First-principles data

[PET-OMat-S (machine-learned potential)] Pb3SnSeTe3 (P4/mmm): atomic volume = 34 Å^3/atom
[rSCAN] CsCdP (P-6m2): atomic volume = 33 Å^3/atom
[r2SCAN] NaGeSb (P6_3mc), biaxially strained by +1% in the (0001) plane: atomic volume = 28 Å^3/atom
[r2SCAN+rVV10] Pb2AlNbO6 (Fm-3m): atomic volume = 12 Å^3/atom
[AM05] Sc3Cu2Zn (P4/mmm): atomic volume = 17 Å^3/atom
[PBEsol] sodium hydrogen fluoride (Pnnm): atomic volume = 11 Å^3/atom [experiment: NaHF2 (R-3m): volume = 11.98 Å³/atom (diffraction)]
[r2SCAN] NiAs-type AuSn, biaxially strained by +1.2% in the (0001) plane: atomic volume = 23 Å^3/atom [experiment: unstrained AuSn (P63/mmc): volume = 22.35 Å³/atom (diffraction)]
[vdW-DF3-opt1] ZrRuAl2 (F-43m): atomic volume = 16 Å^3/atom
[r2SCAN+D3(BJ)-ATM] Ca2ThTe4 (Cmmm): atomic volume = 36 Å^3/atom
[r2SCAN+SOC] Ga3AlAs2Sb2 (P3m1): atomic volume = 26 Å^3/atom
[GAM] B7P2As3Sb2 (R3m): atomic volume = 14 Å^3/atom
[PBEsol] CaTiF6 (Fm-3m): atomic volume = 17 Å^3/atom [experiment: CaTiF6 (R-3m): volume = 16.99 Å³/atom (diffraction)]
[r2SCAN+rVV10] L12 PtCu3: atomic volume = 12 Å^3/atom
[r2SCAN] Na2ZrAs2 (P-3m1): atomic volume = 23 Å^3/atom
[GFN1-xTB (tight binding)] GeSiC2 (R3m), at 10 GPa: atomic volume = 12 Å^3/atom
[r2SCAN] Y2AlC (R-3m): atomic volume = 22 Å^3/atom